Calculated properties

compound, space group, case, theory, atomic volume [Å³ per atom], measured
V5Pt, "C2/m, no. 12", -, PET-MAD-S 1.6 (machine-learned potential), 13.5, -
YNbO4, "I4_1/amd, no. 141", -, PET-MAD-S 1.6+D3(BJ) (machine-learned potential), 14.4, YNbO4 (C2/c): volume = 12.36 Å³/atom (diffraction)
In4NPAs2, "P3m1, no. 156", (10-10) in-plane biaxial strain of +1.5%, HSE06, 24.7, -
ordered ZnS0.5Se0.5, "P-4m2, no. 115", 4.5 GPa, SCAN, 19.8, -